Simulation summary

HSE06 run on monoclinic BeLiAsO3 [P21] finished: enthalpy of formation = -2.01 eV atom⁻¹
r2SCAN run on BaCaCuHgO4 [P4mm] finished: enthalpy of formation = -1.82 eV atom⁻¹
HSE06 run on triclinic Li2ZnC2O6 [P1] finished: calculated electronic band gap = 6.33 eV
HSE06 run on monoclinic LiVTe2 (lithium vanadium telluride) [C2/m] finished: calculated electronic band gap = 0.00 eV
PBE run on rhombohedral Ta3C2 (tantalum carbide) [R-3m] finished: mean atomic volume = 12.9 Å³/atom
r2SCAN run on monoclinic cesium tetraiodomercurate(II) [P21/m] finished: enthalpy of formation = -1.22 eV atom⁻¹
r2SCAN+rVV10 run on tetragonal CuEuSeF [P4/nmm] finished: mean atomic volume = 17.4 Å³/atom [observed: volume = 18.14 Å³/atom (diffraction)]
r2SCAN run on orthorhombic CsLi3Cl4 (cesium lithium chloride) [Cmcm] finished: D_calc = 2.66 g cm⁻³, decomposition energy (negative if stable) = 18 meV per atom, crystal binding energy relative to isolated atoms = 3.43 eV atom⁻¹
r2SCAN+U run on orthorhombic Ba3TiTc2O9 (barium titanium technetium oxide) [Amm2] finished: enthalpy of formation = -2.81 eV atom⁻¹
r2SCAN run on monoclinic KCuF5 (potassium copper fluoride) [P21] finished: D_calc = 3.45 g cm⁻³, decomposition energy (negative if stable) = 18 meV per atom, crystal binding energy relative to isolated atoms = 3.19 eV atom⁻¹
r2SCAN run on Fe4ZrN5 [I-4] finished: D_calc = 5.42 g cm⁻³, decomposition energy (negative if stable) = 79 meV per atom, crystal binding energy relative to isolated atoms = 5.28 eV atom⁻¹, density of states at the Fermi level = 0.32 per eV per atom
PBE run on orthorhombic ThMoB4 (thorium molybdenum boride) [Cmmm] finished: D_calc = 9.04 g cm⁻³, decomposition energy (negative if stable) = -22 meV per atom, crystal binding energy relative to isolated atoms = 6.85 eV atom⁻¹, density of states at the Fermi level = 0.49 per eV per atom [observed: density = 9.05 g/cm³ (X-ray density, X-ray diffraction)]
PBE run on tetragonal MnNa4AsCl3 [P4/nmm] finished: maximum local magnetic moment = 3.40 μ_B, net magnetization = 0.00 T, energy advantage of parallel spin alignment over the best alternative arrangement = -431 meV per magnetic atom
r2SCAN run on Al9O3N7 [R3m] finished: D_calc = 3.39 g cm⁻³, decomposition energy (negative if stable) = 76 meV per atom, crystal binding energy relative to isolated atoms = 5.91 eV atom⁻¹ [observed: Al9O3N7 (27R, R-3m): density = 3.306 g/cm³ (calculated from lattice parameters)]
vdW-DF3-opt2 run on trigonal hafnium dioxide [P-3m1] finished: calculated electronic band gap = 4.40 eV [observed: HfO2 (monoclinic, P21/c): band gap = 5.7 eV]
r2SCAN run on monoclinic yttrium diselenide [P21/c] finished: magnetization M = 0.00 μB/atom
HSE06 run on monoclinic La2ICl2 [C2/m] finished: calculated minimum direct energy gap = 0.90 eV
HSE06 run on triclinic Ga11Hg7Ge7P25 [P1] finished: calculated electronic band gap = 1.42 eV
r2SCAN run on hexagonal PaPtSi (protactinium platinum silicide) [P63/mmc] finished: maximum local magnetic moment = 0.24 μ_B, net magnetization = 0.00 T, unsigned degree of spin polarisation at E_F = 0.0 %, energy advantage of parallel spin alignment over the best alternative arrangement = -2 meV per magnetic atom
PBE run on MnO2 [P2/m] finished: D_calc = 5.11 g cm⁻³, decomposition energy (negative if stable) = 46 meV per atom, crystal binding energy relative to isolated atoms = 5.02 eV atom⁻¹ [observed: MnO2 (phase not stated): density = 5026 kg/m³, or 5.026 g/cm³ (298 K), cohesive energy = 1299.1 kJ/mol, or 4.4881 eV per atom (enthalpy of atomisation at 298 K)]
r2SCAN+rVV10 run on tetragonal tantalum tetratelluride [P4/mcc] finished: enthalpy of formation = -0.28 eV atom⁻¹
PBE against the same mixture run on monoclinic Sn3Ge2O10 [P21/c], compare: mixture finished: ΔE_PBE vs. competing-phase mixture = 54 meV per atom
r2SCAN run on orthorhombic intermetallic NaLiMg3Sn2 [Ima2] finished: mean atomic volume = 23.6 Å³/atom
r2SCAN run on triclinic Ti3La2Si2O13 [P1] finished: enthalpy of formation = -3.34 eV atom⁻¹
r2SCAN+rVV10 run on bismuthinite (Bi2S3) [Pnma] finished: calculated minimum direct energy gap = 1.64 eV [observed: Bi2S3 (Pnma): smallest direct gap = 1.7 eV (electrodeposited film)]
r2SCAN+rVV10 run on orthorhombic Ag4BaTeSe2 [Cmcm] finished: mean atomic volume = 25.0 Å³/atom
HSE06 run on orthorhombic mercuric telluride [Cmce] finished: calculated electronic band gap = 0.47 eV [observed: HgTe (F-43m): band gap = 0 eV (a semimetal, at an unstated temperature)]
r2SCAN+U run on rhombohedral SmMoO3 (samarium molybdenum oxide) [R3c] finished: D_calc = 7.39 g cm⁻³, decomposition energy (negative if stable) = 52 meV per atom
PBE run on hexagonal WMoC2 (tungsten molybdenum carbide) [P63/mmc] finished: D_calc = 11.97 g cm⁻³, decomposition energy (negative if stable) = 103 meV per atom, crystal binding energy relative to isolated atoms = 7.64 eV atom⁻¹, density of states at the Fermi level = 0.31 per eV per atom
r2SCAN+rVV10 run on trigonal AgTi3Te6 (silver titanium telluride) [P-31m] finished: modulus of rigidity = 22 GPa, Young's modulus E = 56 GPa
PBE run on rhombohedral RbSbBF7 [R3m] finished: D_calc = 2.84 g cm⁻³, decomposition energy (negative if stable) = 34 meV per atom, crystal binding energy relative to isolated atoms = 4.50 eV atom⁻¹
HSE06 run on CsBa2Br4Cl [I4/mcm] finished: calculated electronic band gap = 5.45 eV